1. Al₂GaInO₆ (R3, #146): r²SCAN hole mass (harmonic mean over directions) 1.880 m_e
2. WTa3O8 (Cmmm), +2% biaxial strain in the (001) plane: GGA-PBE lattice constant a 7.190 Å, lattice constant b 7.226 Å, lattice constant c 5.608 Å, density 9.742 g/cm³, mean distance to the nearest neighbour 2.047 Å, shortest distance from Ta to its first shell of neighbours 2.055 Å
3. TiAl₂ (Immm, #71): GGA-PBEsol density of states within about 0.2 eV of the Fermi level 0.986 states/eV per atom, mean Fermi velocity 3.175 10⁵ m/s
4. Al₃YN₄ (Pmmm, #47): PET-OMat-S (machine-learned potential) volume 10.2 Å³ per atom
5. ZrHfO₄ (Pmmn, #59): GGA-PBE (remark: doubtful) hole mass (harmonic mean over directions) 1.262 m_e
6. paraelectric SbSI (Pnma), +2.4% uniaxial strain along [010]: r2SCAN+D3(BJ) (remark: doubtful: the result may have an error that comes from the set-up or the analysis) mean electron effective mass 0.38 electron masses
7. Al2Au (I4/mcm), on the lattice of Al2Cu: GGA-PBEsol density of states within about 0.4 eV of the Fermi level 0.278 states/eV per atom
8. GdZnAs (P21/m): PBE+U net magnetic moment 0.00 μB per atom
9. SbInNi2O6 (R3), +3% biaxial strain in the (0001) plane: SCAN largest spin moment on one atom 1.636 μB [observed: unstrained SbInNi2O6 (trigonal corundum-related Ni3TeO6 type, R3): ordered moment = 1.89 μB (for Ni, 1.7 K, neutron powder diffraction)]
10. CdS (P3m1): GGA-PBEsol hole mass (harmonic mean over directions) 0.306 m_e [observed: CdS (wurtzite, zincblende): hole mass = 0.8 m_e (300 K)]
11. Ru4Co (R-3m): GGA-PBE formation energy 0.16 eV per atom
12. In₆ScLa (P4/mmm, #123), (001) biaxial strain, ε = +2.4%: GGA-PBE calculated band gap 0.00 eV